We ran SevenNet-l3i5 (machine-learned potential) on Au4CeSi2 (space group Cmmm) (-3% biaxial strain in the (100) plane) and found that its volume is 18.7 Å³/atom. When ordered Sc0.5Al0.5N (space group P4/mmm) is calculated with DFT-r2SCAN, the volume is 10.0 Å³/atom. We ran SevenNet-0 (machine-learned potential) on AlGa2N2Sb (space group P3m1) and found that its volume is 16.5 Å³/atom. We ran PET-OMat-S (machine-learned potential) on CoFe (space group R-3m) and found that its volume is 11.3 Å³/atom. In experiments on CoFe (Pm-3m), the volume is 11.66 Å³/atom (diffraction).